Computed values

compound; space group; system; measured; theory; result
BaSnZnSb2; Cmc21; at 1 GPa; -; r2SCAN+SOC; density of states within about 0.2 eV of the Fermi energy 0.094 states/eV per atom
ordered RbLiTe₀.₅Se₀.₅; Imma; -; -; mBEEF; V/N 30 Å³/atom
In₄Ga₂As₃PSb₂; P1; -; -; r2SCAN+D3(BJ); V/N 28 Å³/atom
RbNaZnO₂; I4mm; -; -; BLYP; V/N 22 Å³/atom
ZnAl₂SnO₆; P-3m1; (0001)-plane biaxial strain: +2.4%; -; vdW-DF2; "strain energy 12.18 meV per atom; average in-plane stress (tensile positive) 6.354 GPa"
BaCaAuP; F-43m; -; -; mTASK; directionally averaged hole effective mass (harmonic mean) 0.285 m_e
EuAg₅; F-43m; -; EuAg5 (P6/mmm): volume = 21.17 Å³/atom (diffraction); DFT-r2SCAN; V/N 20 Å³/atom
LuTi₂AlGa₃; Fmm2; -; -; DFT-PBEsol; bulk modulus B0 107 GPa
GeSi2; P-3m1; -; -; DFT-r2SCAN; V/N 21 Å³/atom
SrMgPtGe₂; I-4m2; (001)-plane biaxial strain: +2.25%; -; PET-MAD-S 1.6 (machine-learned potential); "strain energy 6.678 meV per atom; average in-plane stress (tensile positive) 2.237 GPa"
Ag₂NiAl₃; P4/mmm; -; -; DFT-HSE06; bulk modulus B0 109 GPa
ordered AgIn₀.₅Ga₀.₅Se₂; I-4; in the Ag₂InGaS₄ lattice; unstrained AgIn0.5Ga0.5Se2 (alloy, I-42d): band gap = 1.4 eV (optical transmission edge); DFT-HSE06; calculated Eg^dir 1.464 eV